Simulation summary

1. Li2MoO3(TeO3) in P21/c: r2SCANh computed least direct gap 4.25 eV
2. Sr<sub>2</sub>Si<sub>5</sub>N<sub>8</sub> in Pmn2<sub>1</sub>, No. 31, at the r2SCAN geometry: QSGW computed least direct gap 6.08 eV [measured: optical gap = 4.68 eV (at an unstated temperature, by diffuse reflection, on a powder)]
3. strontium copper oxide (SrCu<sub>2</sub>O<sub>2</sub>) in I4<sub>1</sub>/amd, No. 141, at the r2SCAN geometry: HSE06 with spin-orbit coupling computed least direct gap 3.14 eV [measured: band gap = 3.3 eV (tetragonal, direct)]
4. thallium tin sulfide (Tl<sub>2</sub>SnS<sub>3</sub>) in C2/m, No. 12, after r2SCAN+rVV10 structural relaxation: QSGW computed least direct gap 2.26 eV [measured: band gap = 1.44 eV (monoclinic)]
5. tetragonal SrC2 in I4/mmm: PBE0 computed least direct gap 4.57 eV
6. tetragonal Na<sub>3</sub>PS<sub>4</sub> in P-42<sub>1</sub>c, No. 114: r2SCANh computed least direct gap 3.37 eV [measured: band gap = 4.05 eV (powder, UV-vis diffuse reflectance)]
7. 2H-WSe2 in P63/mmc: LAK computed least direct gap 1.57 eV [measured: smallest direct gap = 1.69 eV (as the energy of the A exciton, extrapolated to 0 K, by reflectance contrast spectroscopy, on a flake 20 nm thick)]
8. thallium bismuth telluride (TlBiTe<sub>2</sub>) in R-3m, No. 166, after r2SCAN+rVV10 structural relaxation: G₀W₀@HSE06 computed least direct gap 0.80 eV
9. AsI<sub>3</sub> in R-3, No. 148: LDA (remark: it relaxed far from the starting structure) computed least direct gap 1.91 eV
10. Cs2AgSbCl6 double perovskite in Fm-3m, on the r2SCAN+rVV10 structure: r2SCANh computed least direct gap 3.25 eV
11. Ba<sub>3</sub>GeS<sub>5</sub> in Pnma, No. 62: optB86b-vdW computed least direct gap 2.11 eV [measured: band gap = 3.0 eV (orthorhombic, single crystal)]
12. K2CuIn3Se6 in C2/c: r2SCAN+D4 computed least direct gap 1.14 eV